Calculated properties

| compound | symmetry | case | expt. | theory | remark | result |
|---|---|---|---|---|---|---|
| RhPd4Zn5 | P4/mmm | +3% uniaxial strain along [001] | - | HSE12s | - | D(E) averaged from about 0.2 eV below to about 0.2 eV above E_F 0.237 states/eV per atom |
| 1T-silicon ditelluride | - | -1.2% uniaxial strain along [1-100] | - | r²SCAN+D3(BJ) | - | D(E) averaged from about 0.2 eV below to about 0.2 eV above E_F 0.384 states/eV per atom; mean Fermi velocity ⟨v_F⟩ 5.238 10⁵ m/s; strain energy per atom 0.607 meV per atom; σ (uniaxial, tension positive) -0.629 GPa |
| Ta-Nb-W-Ag compound Ta3NbW2Ag2 | Pmm2 | at 3 GPa | - | PBEsol | - | D(E) averaged from about 0.2 eV below to about 0.2 eV above E_F 0.821 states/eV per atom |
| Ru-Co compound Ru7Co | Fm-3m | -0.8% biaxial strain in the (001) plane | - | PBEsol | - | D(E) averaged from about 0.2 eV below to about 0.2 eV above E_F 1.038 states/eV per atom; strain energy per atom 2.916 meV per atom; average in-plane stress (tensile positive) -4.587 GPa |
| Nb-Pb compound Nb3Pb2 | P4/mbm | - | - | PBEsol | - | D(E) averaged from about 0.2 eV below to about 0.2 eV above E_F 0.765 states/eV per atom |
| Y-Re-Fe compound YReFe4 | F-43m | - | - | PBEsol | doubtful: two programs disagree under PBEsol | D(E) averaged from about 0.2 eV below to about 0.2 eV above E_F 1.427 states/eV per atom; spin polarisation of the electronic states near the Fermi level 17.40 %; largest on-site spin moment 1.813 Bohr magnetons |
| Rh-Pt compound RhPt8 | I4/mmm | - | - | SCAN+rVV10 | - | D(E) averaged from about 0.2 eV below to about 0.2 eV above E_F 1.739 states/eV per atom |
| titanium cobalt germanide TiCoGe | P-62m | at 5 GPa | - | PBEsol | - | D(E) averaged from about 0.2 eV below to about 0.2 eV above E_F 0.801 states/eV per atom; spin polarisation of the electronic states near the Fermi level 3.29 %; largest on-site spin moment 0.075 Bohr magnetons |
| Hf5C4O | Immm | - | - | OFR2 | - | D(E) averaged from about 0.2 eV below to about 0.2 eV above E_F 0.184 states/eV per atom |
| Mg-Ir-Au compound Mg3IrAu2 | P4/mmm | - | - | MN15-L | - | D(E) averaged from about 0.2 eV below to about 0.2 eV above E_F 0.261 states/eV per atom |
| scandium manganese copper silicide Sc2MnCuSi4 | Amm2 | -2.4% biaxial strain in the (001) plane | - | r2SCAN | - | D(E) averaged from about 0.2 eV below to about 0.2 eV above E_F 0.503 states/eV per atom; strain energy per atom 18.75 meV per atom; average in-plane stress (tensile positive) -8.717 GPa |
| Sc-Au-Al compound ScAuAl | P-62m | on the lattice of ScAuIn | - | optPBE-vdW | - | D(E) averaged from about 0.2 eV below to about 0.2 eV above E_F 0.399 states/eV per atom |
| gold gallium antimonide AuGa4Sb | R-3m | - | - | PBEsol | - | D(E) averaged from about 0.2 eV below to about 0.2 eV above E_F 0.399 states/eV per atom; single-crystal elastic constant C11 63.91 GPa; single-crystal elastic constant C12 41.39 GPa; single-crystal elastic constant C13 59.45 GPa; single-crystal elastic constant C33 95.08 GPa; single-crystal elastic constant C44 -4.77 GPa |
| manganese monogermanide | P6/mmm | - | MnGe (P213): ordered moment = 1.81 μB (for Mn, in a model of a helix of constant moment, at 1.8 K, by neutron diffraction, on a powder) | PBEsol+SOC | - | D(E) averaged from about 0.2 eV below to about 0.2 eV above E_F 0.621 states/eV per atom; largest on-site spin moment 2.057 Bohr magnetons; max. abs. orbital moment on a single atom 0.026 Bohr magnetons |
| Ba-Cu-Ga compound BaCuGa3 | I4mm | - | - | LDA | - | D(E) averaged from about 0.2 eV below to about 0.2 eV above E_F 0.423 states/eV per atom |
| lithium hexafluoromolybdate(IV) | P312 | -1% biaxial strain in the (0001) plane | - | LDA | - | D(E) averaged from about 0.2 eV below to about 0.2 eV above E_F 0.859 states/eV per atom; spin polarisation of the electronic states near the Fermi level 100 %; largest on-site spin moment 1.612 Bohr magnetons |
| Nb-Ta-Pt-Al compound NbTa4PtAl2 | Pm | - | - | r2SCAN | doubtful | D(E) averaged from about 0.2 eV below to about 0.2 eV above E_F 0.550 states/eV per atom |
| L12 TaCo3 | Pm-3m | +3% uniaxial strain along [111] | - | HSE06 | - | D(E) averaged from about 0.2 eV below to about 0.2 eV above E_F 0.355 states/eV per atom; mean Fermi velocity ⟨v_F⟩ 5.198 10⁵ m/s |
| ε-tricobalt nitride | - | +1.6% biaxial strain in the (10-10) plane, other dimensions held | - | HSE06 | - | D(E) averaged from about 0.2 eV below to about 0.2 eV above E_F 0.126 states/eV per atom; spin polarisation of the electronic states near the Fermi level -1.01 %; largest on-site spin moment 1.531 Bohr magnetons |
| BaSr2Ag4 | Immm | - | - | PBEsol | - | D(E) averaged from about 0.2 eV below to about 0.2 eV above E_F 0.485 states/eV per atom |
| Mg4HgTe5 | R-3m | - | - | PBEsol | - | D(E) averaged from about 0.2 eV below to about 0.2 eV above E_F 0.240 states/eV per atom |
| Nb-W-Co-Cu compound Nb2WCo4Cu | Pmmm | - | - | r2SCAN | - | D(E) averaged from about 0.2 eV below to about 0.2 eV above E_F 0.793 states/eV per atom |
| scandium niobium indium carbide ScNbInC | P-3m1 | - | - | r²SCAN+SOC | - | D(E) averaged from about 0.2 eV below to about 0.2 eV above E_F 0.387 states/eV per atom |
| iridium telluride Ir3Te4 | R-3m | - | - | OFR2 | - | D(E) averaged from about 0.2 eV below to about 0.2 eV above E_F 0.909 states/eV per atom |
| chromium gallium nitride Cr3GaN | Cmcm | on the lattice of Ti3GaN | - | HSE12s | - | D(E) averaged from about 0.2 eV below to about 0.2 eV above E_F 0.241 states/eV per atom; spin polarisation of the electronic states near the Fermi level 49.97 %; largest on-site spin moment 3.345 Bohr magnetons |
| Cr6InP | Pm-3 | on the lattice of Cr6AlP | - | PBEsol | - | D(E) averaged from about 0.2 eV below to about 0.2 eV above E_F 0.709 states/eV per atom; G_Hill 139.4 GPa; VRH Young's modulus 363.1 GPa; single-crystal elastic constant C11 518.6 GPa; single-crystal elastic constant C12 201.0 GPa; single-crystal elastic constant C44 127.7 GPa |
| Rb2TaBr2I4 | I4/mmm | - | - | r2SCAN | doubtful: a missing or small moment may come from starting with too little spin, or none | D(E) averaged from about 0.2 eV below to about 0.2 eV above E_F 0.762 states/eV per atom |
| Ti4Pd2Si3Ge | Amm2 | - | - | LAK | - | D(E) averaged from about 0.2 eV below to about 0.2 eV above E_F 0.476 states/eV per atom |
| Lu-Hg-Pb compound LuHgPb | P63/mmc | - | - | LDA | - | D(E) averaged from about 0.2 eV below to about 0.2 eV above E_F 0.350 states/eV per atom |
| Ti-Ta-Mo compound Ti2TaMo | P4/mmm | on the lattice of Ti2TaFe | - | PBEsol | - | D(E) averaged from about 0.2 eV below to about 0.2 eV above E_F 1.356 states/eV per atom; mean Fermi velocity ⟨v_F⟩ 3.918 10⁵ m/s |
| HfZn3Ga3 | R-3m | -0.5% biaxial strain in the (0001) plane | - | r2SCAN | - | D(E) averaged from about 0.2 eV below to about 0.2 eV above E_F 0.249 states/eV per atom; strain energy per atom 0.628 meV per atom; average in-plane stress (tensile positive) -1.186 GPa |
| Y3Ni | Cmcm | - | - | PBEsol | - | D(E) averaged from about 0.2 eV below to about 0.2 eV above E_F 1.427 states/eV per atom |